[LDA] La2O2S [Pnnm]: volume = 19 Å³ per atom; vs experiment: La2O2S (P-3m1): volume 19.70 Å³/atom (diffraction)
[r2SCAN+rVV10] Cd2HfO4 [No. 12]: volume = 13 Å³ per atom
[r2SCAN+rVV10] BiGaTe3 [No. 36]: volume = 35 Å³ per atom
[SevenNet-l3i5 (machine-learned potential)] AgZnGe [F-43m]: volume = 20 Å³ per atom
[optB88-vdW] NbB3 [No. 166]: volume = 10 Å³ per atom
[optPBE-vdW] Co3CuAl4 [No. 123]: volume = 12 Å³ per atom
[optB88-vdW] CdMgS2 [Pmn21]: volume = 24 Å³ per atom
[PET-OMAD-S (machine-learned potential)] fluorite-type SrCl2 [Fm-3m]: volume = 27 Å³ per atom; vs experiment: volume 28.30 Å³/atom (diffraction)
[HSE] ZrTi2Ni3Si3 [No. 156]: volume = 15 Å³ per atom
[mBEEF] Cu2GaSbSe4 [No. 121]: volume = 25 Å³ per atom
[PET-OMAD-S (machine-learned potential)] Sc6InN7 [No. 139]: volume = 11 Å³ per atom
[GGA-PBEsol] RuPt [No. 123]: volume = 14 Å³ per atom